{"compound": "AlSiP3", "space_group": "Pnma", "system": "(001) surface, 9.1 Å film", "method": "HSE12s", "electron affinity χ [eV]": 4.82}
{"compound": "InSiS3", "system": "neutral Si_{In} in a sheet, 30-atom supercell", "method": "LAK", "remark": "doubtful", "electron affinity χ [eV]": 4.51}
{"compound": "Sn2InSbTe5", "space_group": "Cmc21", "system": "two-dimensional structure, 1-layer", "method": "vdW-DF-C09", "electron affinity χ [eV]": 4.11}
{"compound": "NbReS4", "space_group": "P-1", "system": "two-dimensional structure, 1-layer", "method": "HSEsol", "electron affinity χ [eV]": 5.78}
{"compound": "ceria (CeO2)", "system": "(111) face, t_film = 15.6 Å", "method": "r2SCAN+SOC", "electron affinity χ [eV]": 4.49, "measured": "CeO2 (Fm-3m): electron affinity = 4 eV (from conduction band minimum versus vacuum)"}
{"compound": "HgP2", "space_group": "Pna21", "system": "(100) face, t_film = 9.8 Å", "method": "HISS", "electron affinity χ [eV]": 3.27}
{"compound": "Hf3Zr2S2Se8", "system": "two-dimensional structure", "method": "EV93", "electron affinity χ [eV]": 4.56}
{"compound": "WMoSSe3", "space_group": "Pm", "system": "sheet, 1 layer", "method": "rev-vdW-DF2", "remark": "doubtful", "electron affinity χ [eV]": 4.20}
{"compound": "CsClF6", "space_group": "R-3", "system": "(11-20) surface, 7.9 Å film", "method": "DFT-LDA", "electron affinity χ [eV]": 5.29}
{"compound": "Ge5S2SeTe2", "space_group": "Cm", "system": "(010) face, t_film = 7.9 Å", "method": "HISS", "electron affinity χ [eV]": 4.27}
{"compound": "strontium telluride", "space_group": "P63/mmc", "system": "(10-10) face, t_film = 4.0 Å", "method": "HSE", "electron affinity χ [eV]": 2.51, "measured": "SrTe (Fm-3m): electron affinity = 2.4 eV (temperature dependence of conductivity and thermionic emission)"}
{"compound": "MgLaNO", "space_group": "Pca21", "system": "(100) face, t_film = 11.4 Å", "method": "r2SCAN+D3(BJ)-ATM", "electron affinity χ [eV]": 1.69}